Calculated properties

Compound, Space group, Case, expt., Method, Remark, Result
FeCoO4, -, ultrathin sheet, -, PBEsol, -, density of states N(E) averaged over approximately E_F ± 0.2 eV 0.597 states/eV per atom; spin polarization near the Fermi level -90.62 %; largest local magnetic moment (spin contribution) 1.993 Bohr magnetons
CaPbTi2O6, P4/mmm, at 8 GPa, -, PBEsol, -, a-axis lattice constant 3.830 Å; lattice constant c 7.668 Å; density ρ 6.480 g cm⁻³; mean nearest-neighbour distance 2.062 Å; shortest Ti–X distance (X in the first shell) 1.881 Å; longest Ti–X distance (X = first-shell neighbor) 1.953 Å
trigonal Co2Ni2Nb2O9, "P-3c1, #165", -, -, PBE+U, -, volume 11 Å3/atom
orthorhombic BaCaTi2O6, "Amm2, #38", -, -, PBEsol, -, a-axis lattice constant 7.775 Å; lattice constant b 5.549 Å; lattice constant c 5.596 Å; density ρ 5.078 g cm⁻³; mean nearest-neighbour distance 2.024 Å
hexagonal La5Pb3Br, "P6_3/mcm, #193", -, -, PBEsol, without LO-TO splitting, highest Γ-point phonon frequency 168 1/cm
orthorhombic Al3PAs2, "Imm2, #44", keeping the Ga3PAs2 lattice, -, GFN1-xTB (tight binding), without LO-TO splitting, highest Γ-point phonon frequency 344 1/cm
MoVN2, P4/mmm, -, -, PBEsol, -, a-axis lattice constant 2.969 Å; lattice constant c 4.196 Å; density ρ 7.851 g cm⁻³; mean nearest-neighbour distance 2.098 Å
tetragonal GdOs2Si2, "I4/mmm, #139", -, -, PBEsol, -, density ρ 11.89 g cm⁻³; mean nearest-neighbour distance 2.543 Å; a-axis lattice constant 4.134 Å; lattice constant c 9.704 Å; average Os-site bond length (4 nearest neighbors) 2.385 Å
Ni4Ti3Al, Im-3m, -, -, MACE-MPA-0 (machine-learned potential), without LO-TO splitting, highest Γ-point phonon frequency 289 1/cm
trigonal Mg6S3Te2Se, "P31m, #157", under biaxial strain of -0.5% in the (0001) plane, -, PBE, -, strain energy per atom 0.321 meV/atom; mean biaxial stress (tension positive) -0.382 GPa
trigonal Cd2Au2O5, "P-3m1, #164", -, -, MACE-MPA-0 (machine-learned potential), doubtful: it includes the strain energy of another functional's geometry, heat of formation -0.4 eV per atom
monoclinic Ge2SiN4, "P2_1/m, #11", -, -, HSE06@PBE, -, calculated band gap 4.6 eV
cubic SnPb3Te4, "Pm-3m, #221", -, -, r2SCAN, -, volume 34 Å3/atom
8H-zinc monosulfide, "P6_3mc, #186", -, ZnS (phase not stated): electron mass = 0.28 m_e (300 K), r2SCAN, -, average electron effective mass 0.20 m_0
hexagonal Dy9Nb4Ni, "P6_3/mmc, #194", -, -, PBE, -, volume 26 Å3/atom
orthorhombic BaLaCr2O6, "Pmn2_1, #31", -, -, PBE+U, -, heat of formation -2.8 eV per atom
orthorhombic MgScGe2, "Amm2, #38", under biaxial strain of +1.6% in the (001) plane, -, LDA, -, density of states N(E) averaged over approximately E_F ± 0.2 eV 0.471 states/eV per atom; Fermi velocity averaged over the Fermi surface 4.038 10⁵ m/s
trigonal TiCoNiSi6, "P3m1, #156", -1% [1-100] uniaxial strain, -, PBE, "doubtful: the average over energy may be far from the value at the Fermi level itself, and can even change the other way", density of states N(E) averaged over approximately E_F ± 0.2 eV 0.248 states/eV per atom
trigonal Sn3SSe2, "P-3m1, #164", at 4.5 GPa, -, PBE, -, volume 25 Å3/atom
orthorhombic HfSn3O8, "C222, #21", -, -, PBEsol, -, heat of formation -2.1 eV per atom
monoclinic HfNi3Si2Ge2, "Pm, #6", at 3 GPa, -, PBEsol, -, volume 14 Å3/atom
β-cristobalite silicon(IV) oxide, "I-42d, #122", at 7.5 GPa, "SiO2 (P42/mnm) at ambient pressure: optical gap = 8.75 eV (single crystal, 290 K, optical absorption threshold)", GLLB-SC, -, calculated minimum direct band gap 10.61 eV
monoclinic MgScGaSnN4, "Pm, #6", under biaxial strain of +1.2% in the (100) plane, -, PBEsol, -, lowest optical phonon frequency at Γ (imaginary shown as negative) 100.7 1/cm
trigonal YScInN3, "P3m1, #156", "ε_biax = +1.6% in the (10-10) plane, all other strains zero", -, PBEsol, -, strain energy per atom 8.304 meV/atom; mean biaxial stress (tension positive) 6.576 GPa